Task: estimate the VASP (PBE, initial state) result for HO–Si(NH)–O–Si(O)–OCH3 dimers at +2% strain.
Answer: N 1s shift -0.73 eV and Si 2p shift of the right atom 0.73 eV

Q: What does r2SCAN+rVV10 give for Ga₃AlSbAs₃ (P6₃mc)?
A: The volume is 24.0 Å³ per atom.

Q: What does r²SCAN give for delta′-Ti2N (I41/amd)?
A: The volume is 12.6 Å³ per atom.
Experiment gives it a volume of 12.58 Å³/atom (diffraction).

Task: estimate the r²SCAN result for fluorite CdF₂ (Fm3̄m).
Answer: shear modulus 35 GPa and Young's modulus 94 GPa
Measurements on it find a shear modulus of 32.62 GPa (fluorite, 295 K, Hill average of single-crystal constants, ultrasonic pulse).

Q: What does VASP (PBEsol with hybrid band edges) give for CuGaSe₂–CuInSe₂ alloy (10% CuInSe₂) doped with Zn to 10^15.7 cm⁻³, grown at 550 °C, anion share 1, copper share 0.8 and a hydrogen partial pressure of 10^0 bar, with a post-growth anneal at 350 °C?
A: The log10 of the holes per cm³ is 17.89, the log10 of the compensating charge per cm³ is 19.94 and the supersaturation is -1.00 eV.

Task: estimate the HSE06 result for NaLi₃Se₂ (P4̄m2).
Answer: calculated band gap 3.85 eV

Task: estimate the r2SCAN+rVV10 result for (H₃O)Cl (R3m).
Answer: magnetic moment 0.00 μB per atom

Task: estimate the r²SCAN result for Na₃Zn₂SbO₆ (C2/m).
Answer: volume 11.1 Å³ per atom

Task: estimate the VASP (PBEsol with hybrid band edges) result for a solid solution of 25 mol% GaAs in GaP, Be-doped at a level of 10^18.9 cm⁻³, grown under hydrogen (10^−1 bar, 800 °C, anion share 0.4) and thermally annealed at 475 °C.
Answer: log10 of the holes per cm³ 18.88, log10 of the solubility per cm³ 19.76 and supersaturation -0.200 eV

Q: What does optB86b-vdW give for the (01-12) surface of Cd2GeI6 (R-3m)?
A: The surface energy is 0.26 J/m².

Task: estimate the VASP (PBE) result for the NV⁻ center in 3C-SiC under (−0.8, −0.8, 0)% strain.
Answer: zero-field splitting D 1784 MHz, rhombic splitting E 2.30 MHz, contact coupling a of ¹³C at C1 44.5 MHz and dipolar coupling b of ¹³C at C1 22.0 MHz

Q: What does r²SCAN give for Tl₂Si₄O₉ (P3̄)?
A: The formation energy is -2.56 eV per atom.